Computed values

Calculations on the tetragonal ordered SnS₀.₂Se₀.₈(100) surface (I4/mmm) (4.2 Å thick layer) with HSE06 hybrid DFT yield an EA of 3.4 eV. With HSE06 hybrid DFT, we obtain for the orthorhombic CdCu₂SiS₂Te₂(110) surface (Fmm2) (11.5 Å thick layer) a calculated Eg of 2.1 eV. Calculations on the orthorhombic ordered Mg₀.₅Zn₀.₅Te(010) surface (Pna2₁) (8.9 Å thick layer) with HSE06 hybrid DFT yield a valence band maximum below the vacuum level of 6.2 eV. With PBEsol+SOC, we obtain for the tetragonal Cr₂YbSi₂(100) surface (I4/mmm) (5.6 Å thick layer) (remark: doubtful; 4f moments left out) a near-Fermi-level density of states (DOS, window half-width ≈ 0.2 eV) of 0.709 states/eV per atom, a maximum local spin moment of 2.300 μ_B and a magnitude of the largest atomic orbital magnetic moment of 0.022 μ_B. Calculations on B3Si (Imma) with r2SCAN meta-GGA yield a lattice parameter along the a axis of 8.365 Å, a unit-cell edge length b of 12.55 Å and a c lattice constant of 6.206 Å. As measured, it has a = 8.392, b = 12.568, c = 6.213 Å (single crystal, 295 K, single-crystal X-ray diffraction, on the paper's own axes). Calculations on a neutral Ta vacancy in TiHfTaSe6 (P1) (36-atom cell) with r2SCAN+D3(BJ)-ATM yield a near-Fermi-level density of states (DOS, window half-width ≈ 0.4 eV) of 0.242 states/eV per atom. Calculations on Al replacing Ga (4-fold site) in orthorhombic Ga₇Ir₂Sc (Fmmm) (sublattice concentration 1/21) with vdW-DF2 (remark: doubtful: it includes the strain energy of another functional's geometry) yield a substitution energy E_sub of -0.6 eV. With HSE06 hybrid DFT, we obtain for tetragonal NiSrGe₃ (I4mm) a near-Fermi-level density of states (DOS, window half-width ≈ 0.4 eV) of 0.277 states/eV per atom. With optB88-vdW, we obtain for a neutral Te-on-Pd antisite defect in hexagonal palladium monotelluride (cell size N_atoms = 32) a near-Fermi-level density of states (DOS, window half-width ≈ 0.4 eV) of 0.525 states/eV per atom. With r2SCAN0, we obtain for a neutral Gd monovacancy (site 2 of 2) in triclinic V₂Gd₂O₇ (P1̄) (cell size N_atoms = 44) (remark: not the ground state) a calculated energy separation between the highest filled and lowest empty states of 2.659 eV, a M_tot per cell of 54 μ_B and a maximum local spin moment of 6.949 μ_B. Calculations on vacancy-ordered double perovskite cesium hexabromotellurate with DFT (PBEsol) yield a volume of 36 Å^3/atom. Experiment gives it a volume of 35.85 Å³/atom (diffraction). With HSE06 hybrid DFT, we obtain for the (010) surface of Ba3SiI2 (Fddd) (3.5 Å film) a calculated lowest direct band-gap energy E_dir of 0.944 eV.